First-principles data

compound & symmetry & case & expt. & theory & remark & result \\
\hline
CoRuZrSi$_{2}$ & F222 & - & - & r2SCAN+rVV10 & - & theoretical E$_{g}$ 0.00 eV \\
ordered In$_{0.75}$Ga$_{0.25}$Se$_{0.75}$S$_{0.25}$ & Cm & -2% biaxial strain in the (100) plane & - & rev-vdW-DF2 & - & cell volume per atom 27.1 A^3/atom \\
Ti4MoIr3 & I4/mmm & on the lattice of Hf4MoIr3 & - & DFT-PBEsol & - & density of states within about 0.2 eV of the Fermi energy 0.599 states/eV per atom; VRH shear modulus G 51.84 GPa; Young's modulus (Voigt–Reuss–Hill average) 134.6 GPa; C11 188.2 GPa; C12 80.07 GPa; C13 56.31 GPa \\
LaBi$_{2}$O$_{4}$Cl & P4/mmm & - & LaBi2O4Cl (P21/c): band gap = 2.79 eV (powder, optical absorption edge) & r2SCAN+rVV10 & - & theoretical E$_{g}$ 1.59 eV \\
Hg$_{3}$TeSe$_{2}$ & Cmc2$_{1}$ & - & - & DFT (LDA) & - & theoretical E$_{g}$ 0.00 eV \\
BaCa$_{2}$Cd & Cmcm & - & - & hybrid DFT (HSE06) & - & formation energy per atom -0.17 eV atom⁻¹ \\
Nb$_{2}$Mo$_{5}$ & I4/mmm & +1.6% uniaxial strain along [110] & - & DFT-PBEsol & - & theoretical E$_{g}$ 0.00 eV \\
ordered NiWSi$_{1.5}$Ge$_{0.5}$ & P4mm & +3% shear strain between [100] and [001] & - & DFT (r2SCAN) & - & mean nearest-neighbour (NN) spacing 2.508 Å; minimum first-shell distance around Si 2.442 Å; distance from Si to its farthest first-shell neighbor 3.042 Å \\
TaRh$_{2}$ & Immm & - & - & RPA@PBEsol & doubtful: it includes the strain energy of another functional's geometry & formation energy per atom -0.43 eV atom⁻¹ \\
HfZrTaSe6 & P3m1 & - & - & HSE06+D3(BJ) & - & density of states within about 0.2 eV of the Fermi energy 0.234 states/eV per atom \\
CoPtAgAl3 & I4/mmm & on the lattice of CoNiAgAl3 & - & DFT-PBEsol & - & magnetic moment per atom 0.12 μ_B/atom \\
Na$_{2}$ZnMnCl$_{6}$ & R3 & - & - & PET-OMat-S (machine-learned potential) & - & formation energy per atom -1.52 eV atom⁻¹ \\